First-principles data

When SnSO4 in Pnma is calculated with DFT (r2SCAN), the highest vibration at Γ, without the longitudinal shift is 1247 cm⁻¹, the strongest Raman line between 120 and 400 cm⁻¹ is 260 cm⁻¹, the scattering efficiency of the strongest Raman line between 120 and 400 cm⁻¹ is 113.9 10⁻⁹ per cm and steradian, the scattering efficiency of all the Raman lines between 120 and 400 cm⁻¹, longitudinal ones aside is 201.5 10⁻⁹ per cm and steradian and the share of the strongest Raman line between 120 and 400 cm⁻¹ in the spectrum's area is 26 %.
When trigonal LBGO (LaGeBO5) in P3_1, trigonal is calculated with DFT (r2SCAN), the net magnetic moment is 0.00 μB/atom.
We ran DFT (r2SCAN) on tetragonal cadmium tetrathiocyanatomercurate(II) (HgCd(SCN)4) in I-4, tetragonal (remark: without LO-TO splitting) and found that its highest zone-center phonon frequency is 2202 cm-1. Measurements on it find a highest zone-centre phonon of 2120 cm⁻¹ (FTIR absorption).
We ran DFT (r2SCAN) on LiLuMgN2 in P3m1 and found that its lattice thermal conductivity in its best direction at 300 K by the Boltzmann equation in r2SCAN is 11.06 W/(m K), its free path beyond which half of the heat is carried at 300 K by the Boltzmann equation in r2SCAN is 31.3 nm, its mean lattice thermal conductivity with one isotope of each element at 300 K by the Boltzmann equation in r2SCAN is 8.74 W/(m K) and its share of the heat-carrying phonons' scattering that is by four-phonon collisions at 300 K by the Boltzmann equation in r2SCAN is 7 %.
We ran DFT (r2SCAN) on hexagonal Ca3Lu6Cu5Si5 in P-6m2, hexagonal and found that its density is 6.25 g/cm³, its energy above competing phases is 56 meV/atom, its cohesive energy is 4.46 eV/atom and its states at Fermi level is 0.37 per eV per atom.
We ran DFT (r2SCAN) on orthorhombic Rb2Au3 in Immm, orthorhombic and found that its share of sunlight that a flat surface absorbs is 57 %, its plasmonic quality −ε1/ε2 at 633 nm is 0.00, its reflectance at 633 nm is 36 %, its transmittance of daylight through a film 10 nm thick is 43 %, its contrast of the reflectance between polarisations at 633 nm is 37 points and its ratio of the second-greatest to the greatest of the three principal plasma energies is 0.94.
We ran DFT-PBEsol on LiRh3 in Imm2 and found that its logarithmic mean energy of the phonons that couple is 19.5 meV, its London penetration depth without defects is 36 nm, its coherence length without defects is 1527 nm, its product of λ and the phonons' mean square energy is 179 meV² and its thermodynamic critical field at 0 K is 5 mT.
When trigonal Rb2CuRhBr6 in P-3m1, trigonal is calculated with r2SCAN+rVV10, the net magnetic moment is 0.00 μB/atom.